{"formula": "InAlPAs", "sg": "P3m1", "xc": "DFT (r2SCAN)", "cell parameter a [Å]": 4.080, "c-axis length [Å]": 13.46, "crystallographic density Dx [g cm⁻³]": 4.238, "mean nearest-neighbour distance [Å]": 2.459}
{"formula": "ordered Mg₀.₅Hg₀.₅Te", "sg": "I-42d", "case": "under 1 GPa pressure", "xc": "hybrid DFT (HSE06)", "lowest ω_opt(Γ) (< 0 if imaginary) [cm^-1]": 27.48}
{"formula": "AlGaInBSb₄", "sg": "I-4", "xc": "PET-OMAD-S (machine-learned potential)", "formation energy from the elements [eV per atom]": 0.1}
{"formula": "In3Y2SbTe6", "sg": "Cm", "xc": "DFT (PBEsol)", "volume per atom [Å^3/atom]": 32}
{"formula": "GaCoMn₂", "sg": "F-43m", "xc": "DFT (r2SCAN)", "remark": "doubtful: the run may have ended in a false, metastable or unconverged electronic or spin state", "cell parameter a [Å]": 5.893, "crystallographic density Dx [g cm⁻³]": 7.741, "mean nearest-neighbour distance [Å]": 2.552, "lab value": "a = 5.869 Å (295 K, powder X-ray diffraction)"}
{"formula": "In5Ga2Sb3As4", "sg": "R3m", "case": "-1.2% uniaxial strain along [0001]", "xc": "hybrid DFT (HSE06)", "volume per atom [Å^3/atom]": 29}
{"formula": "I₂Br", "sg": "C2", "case": "uniaxial strain ∥ [010]: +1%", "xc": "r²SCAN+D3(BJ)", "remark": "without LO-TO splitting", "highest optical phonon frequency at Γ [cm^-1]": 167}
{"formula": "Al₂SSe₂", "sg": "Cc", "xc": "PET-OMAD-S+D3(BJ) (machine-learned potential)", "K0 [GPa]": 39}
{"formula": "ZnRh₂Sc₃", "sg": "P4/mmm", "xc": "DFT-LDA", "formation energy from the elements [eV per atom]": -0.8}
{"formula": "ordered AlP₀.₂Sb₀.₈", "sg": "I-4", "xc": "PET-OMat-S+D3(BJ) (machine-learned potential)", "volume per atom [Å^3/atom]": 27}
{"formula": "Rb₆ICl₅", "sg": "P-62m", "xc": "DFT (PBEsol)", "Voigt–Reuss–Hill shear modulus [GPa]": 6.91, "Young's modulus E in the Hill approximation [GPa]": 17.89, "highest phonon frequency at q = 0 for the cell used in the calculation [cm^-1]": 133.4, "energy of mixing ΔE_mix (reference states: RbI and RbCl, both in space group P63/mmc) [meV per atom]": 13.86, "Poisson's ratio (Voigt–Reuss–Hill average)": 0.294, "longitudinal wave velocity of the polycrystalline aggregate [km s⁻¹]": 2.790}
{"formula": "SnAu₅", "sg": "P-1", "xc": "DFT-LDA", "volume per atom [Å^3/atom]": 17, "lab value": "SnAu5 (R32): volume 17.88 Å³/atom (diffraction)"}
{"formula": "TlCaN", "sg": "P4/nmm", "xc": "hybrid DFT (HSE06)", "remark": "doubtful: it includes the strain energy of another functional's geometry", "formation energy from the elements [eV per atom]": -0.3}
{"formula": "ordered Ga₀.₂₅Al₀.₇₅As₀.₇₅Sb₀.₂₅", "sg": "Amm2", "xc": "DFT (PBEsol)", "K0 [GPa]": 65}
{"formula": "ordered VCoSi₀.₂₅Ge₀.₇₅", "sg": "P-43m", "case": "under 16 GPa pressure", "xc": "hybrid DFT (HSE06)", "calculated energy gap [eV]": 1.6}
{"formula": "GaAl₂As₂Bi", "sg": "Cm", "case": "constrained to the GaAl₂As₂Sb lattice", "xc": "ωB97X", "calculated energy gap [eV]": 5.2}
{"formula": "AgYS₂", "sg": "P2/m", "xc": "mBEEF", "remark": "doubtful: this method may have relaxed the cell to another structure than the given one", "volume per atom [Å^3/atom]": 24}
{"formula": "HgZnAgI₅", "sg": "P1", "xc": "DFT (PBEsol)", "mean high-frequency relative permittivity": 5.022, "orientationally averaged refractive index in the long-wavelength limit": 2.241}
{"formula": "ordered BeS₀.₅Se₀.₅", "sg": "P-4m2", "case": "(100) plane strained biaxially by -1%", "xc": "DFT (PBEsol)", "lowest ω_opt(Γ) (< 0 if imaginary) [cm^-1]": 178.7, "mean κ_lat (T = 300 K) [W m-1 K-1]": 95.17, "κph(300 K) perpendicular to the c axis [W m-1 K-1]": 105.8, "phonon thermal conductivity along the c-axis at 300 K [W m-1 K-1]": 73.97, "isotopically pure lattice thermal conductivity κ_pure at 300 K, averaged over x, y and z [W m-1 K-1]": 132.3}
{"formula": "InIrTiCa", "sg": "F-43m", "xc": "N12", "me* [mₑ]": 1.29}
{"formula": "Pb₂Rh", "sg": "I4/mcm", "case": "constrained to the RhSn₂ lattice", "xc": "HISS", "calculated energy gap [eV]": 0.0, "lab value": "unstrained Pb2Rh (C16, I4/mcm): band gap 0 eV (a metal, no gap)"}
{"formula": "Cd₂GeO₄", "sg": "C2/m", "xc": "hybrid DFT (HSE06)", "calculated energy gap [eV]": 2.0, "lab value": "Cd2GeO4 (Pnma): optical gap 3.15 eV (taken as an indirect transition, at an unstated temperature, from photoelectrolysis spectra)"}
{"formula": "ordered Ta₁.₅Nb₁.₅Ir", "sg": "R32", "xc": "DFT-LDA", "remark": "doubtful: it includes the strain energy of another functional's geometry", "formation energy from the elements [eV per atom]": -0.4}
{"formula": "Cu₂CaAs₂", "sg": "P-3m1", "xc": "PET-OMat-S (machine-learned potential)", "formation energy from the elements [eV per atom]": -0.4}
{"formula": "AuTe₂S", "sg": "Cm", "xc": "DFT (PBEsol)", "volume per atom [Å^3/atom]": 25}
{"formula": "VInSe₂", "sg": "P-6m2", "xc": "hybrid DFT (HSE06)", "K0 [GPa]": 52}
{"formula": "ordered Mg₀.₄Hg₀.₄Zn₀.₂Te", "sg": "R3m", "xc": "BLYP+D3", "hole effective mass (harmonic mean over directions) [mₑ]": 0.163}
{"formula": "Lu₂SrSe₄", "sg": "Fd-3m", "xc": "r²SCAN+D3(BJ)", "remark": "doubtful: it includes the strain energy of another functional's geometry", "formation energy from the elements [eV per atom]": -2.1}
{"formula": "MnRh2Al3", "sg": "P4/mmm", "xc": "hybrid DFT (HSE06)", "net spin moment [μB/atom]": 0.5}
{"formula": "ZrSe", "sg": "P6₃/mmc", "xc": "DFT (PBEsol)", "electron-phonon resistivity at 300 K [μΩ-cm]": 28}
{"formula": "In₂Al₃As₃Bi₂", "sg": "R3m", "xc": "MN15-L", "DOS near EF (about ±0.2 eV) [states/eV per atom]": 0.131}
{"formula": "Cs2RbTlCl4", "sg": "I4/mmm", "xc": "DSH+SOC", "calculated energy gap [eV]": 6.1}